Computed values

InCl (space group No. 225) by WC => calculated band-gap energy 1.03 eV
TiNbGe (space group P3m1) by DFT (r2SCAN) => density of states N(E) averaged over approximately EF ± 0.2 eV 0.719 states/eV per atom, Fermi-surface average of vF 3.198 10⁵ m/s, intraband plasma frequency ωp (isotropic average) 3.794 eV, in-plane Drude plasma frequency 4.474 eV, c-axis Drude plasma frequency 1.773 eV, bulk resistivity × MFP, directional mean 14.83 10⁻¹⁶ Ω m²
Na4Br3F (space group No. 221) by DFT (PBEsol) => compression modulus 24 GPa
zinc-blende GaP (space group No. 216), biaxial ε∥ = -1%, (111) plane by DFT (PBEsol) => compression modulus 91 GPa; vs lab value: unstrained GaP (F-43m): bulk modulus = 88.7 GPa
Ca4TeS3 (space group No. 221) by GW (G0W0 from PBE) => calculated band-gap energy 3.50 eV
TiTa2 (space group No. 63) by DFT (PBEsol) => lowest optical-branch frequency at the BZ center (negative for an imaginary mode) 44.17 1/cm
Ruddlesden-Popper Ba2SnO4 (space group I4/mmm), at 3 GPa by DFT (PBEsol) => hole effective mass mh* harmonically averaged over directions 1.560 m_e
zinc-blende BAs, +3.6% strain along [111], no Poisson relaxation by DFT (PBEsol) => E_strained − E_unstrained 17.42 meV per atom, stress along the uniaxial loading direction (positive for tension) 11.05 GPa